Formula, Symmetry, System, Theory, Remark, Result, lab value
Ta3TeI6Br, Cm, -, HSE06+D3, -, E_f -0.6 eV atom⁻¹, -
Ca2CuGa3, Cm, -, DFT-r2SCAN, -, magnetic moment per atom 0.0 μB per atom, -
Ga4SnC4, P63mc, -, "the study of doping limits (r²SCAN, against HSE06's band edges)", -, depth of the n-type pinning level below the bottom of the conduction band 1.64 eV; p-type dopability limit above the valence band edge -0.13 eV; larger of the n-type and p-type doping limits 1.64 eV, -
PbBi2S4, Pnma, -, r²SCAN+rVV10, -, volume per atom 25 A^3/atom, volume = 24.86 Å³/atom (diffraction)
Ag5Ga, P-62m, -, r²SCAN+rVV10, -, theoretical band gap 0.0 eV, -
Mo2Co, I4/mcm, -, DFT-r2SCAN, -, rigidity modulus 118 GPa; Young's modulus 306 GPa, -
Ba2CdTe3, Pnma, -, G₀W₀@r²SCAN, -, theoretical G0W0 band gap 2.69 eV, -
n = 3 Ruddlesden-Popper Ca4Ti3O10, -, -, TASK, -, theoretical min. direct gap minus E_g (TASK mGGA) 0.04 eV, -
rh-In2O3, -, carriers: electrons, "a model fitted to full electron-phonon transport (PBEsol, on bands fitted to HSE06's)", -, "peak directionally averaged thermoelectric power factor for electrons, predicted by a model fit to full matrix elements 4.8 μW/(cm K²)", -
MnCo4Sn6, Cm, -, DFT-r2SCAN, the magnetic order is undecided, magnetic moment per atom 0.0 μB per atom, -
chalcopyrite CdSnP2, I-42d, neutral Cd monovacancy (V(Cd)), DFT-r2SCAN, -, vacancy-induced change in total magnetic moment 0.00 Bohr magnetons, -
CuPdTe4, P2/m, (100) surface, r²SCAN+rVV10, -, work function φ 5.0 eV, -
HfTi3Si2, Fmm2, (100) surface, DFT-r2SCAN, -, work function φ 4.4 eV, -
CrOF3, P41, -, r²SCAN+U, -, E_f -2.3 eV atom⁻¹, -
beta′-AgZn(110), Pm-3m, -, DFT-r2SCAN, -, r2SCAN molecular adsorption energy of H2O -0.23 eV, -
Ba2SiSe4, P21/m, -, r²SCAN+rVV10, -, elongation of the Wulff shape 1.05; flatness of the Wulff construction 1.12; fractional area of the dominant set of symmetry-equivalent faces on the Wulff polyhedron 40 %; Wulff-averaged surface energy 0.41 J m⁻²; formation energy of a 5-nanometer particle -1.614 eV atom⁻¹; Wulff crystal sphericity 0.88, -
Pb8Te, R-3m, -, DFT-r2SCAN, -, E_f 0.0 eV atom⁻¹, -
MgHg4Te5, I-4, (100) surface, r²SCAN+rVV10, -, ionization potential (semilocal DFT) 5.03 eV; EA (semi-local DFT) 4.79 eV, -
Sr2BeP2(130), Cmc21, -, the study of adsorption in HSE06+D4 (starting from r²SCAN's structures), -, adsorption energy ΔE_O calculated with HSE06+D4 -0.76 eV; adsorption energy ΔE_S calculated with HSE06+D4 -1.34 eV; E_ads(O) − E_ads(S) (HSE06+D4) 0.575 eV, -
Ag2CdSiTeS3, Cm, -, DFT-r2SCAN, -, magnetic moment per atom 0.0 μB per atom, -
FeCo(331), Fd-3m, -, DFT-r2SCAN, -, work function φ 4.5 eV, -
Ta7V6, R-3m, -, DFT-PBEsol, -, B_0 210 GPa, -
CsMo3O9, C2/m, -, DFT-r2SCAN, -, theoretical band gap 0.8 eV, -
chalcopyrite-type BeSiP2, -, -, r²SCAN+rVV10, -, ρ 2.48 g/cm3; E_compound − E_competing phases -153 meV atom⁻¹; atomisation energy per atom 4.40 eV atom⁻¹, -